## CuHgF5 (space group C2/m), Al on the Hg site (Al(Hg)), on 1 of 4 sublattice sites
vdW-DF2 results
total spin moment m_s of the cell: 1.032 μ_B
largest atomic spin magnetic moment: 0.891 μ_B

## WCo2Ni, thin (100)-oriented layer, t_film ≈ 9 Å, surface ∥ parent {110}_tet
r2SCAN results
mean density of states in a window of roughly ±0.2 eV centred on E_F: 1.303 states/eV per atom

## Co2Ni2Cu (space group P-3m1), (10-10)-oriented surface, 8.5 Å thin film
HSE06 results
remark: doubtful: it includes the strain energy of another functional's geometry
surface formation energy: 1.70 J m-2

## BaSi2 (space group P6/mmm)
r2SCAN results
mean density of states in a window of roughly ±0.4 eV centred on E_F: 0.520 states/eV per atom

## SrMg5In6 (space group Cmmm), (010)-oriented surface, 21.2 Å thin film
HSE06 results
workfunction: 3.77 eV

## Sn4BiTe5 (space group R-3m), neutral Te vacancy (V(Te)) (site 1 of 3), pure-element reservoirs, 30-atom supercell
PBEsol results
remark: doubtful: it relaxed to a cell whose proportions differ from the given one's by over 8%
formation enthalpy: 1.36 eV

## clausthalite (lead selenide)
HSE06 results
calculated electronic band gap: 0.79 eV
measured: band gap 0.27 eV (powder, diffuse reflectance)

## In5Ga2P3Sb4 (space group Cm), Hg substituting for In (site 3 of 5), 1 in 15
LDA results
remark: doubtful: it includes the strain energy of another functional's geometry
substitution energy E_sub: 0.42 eV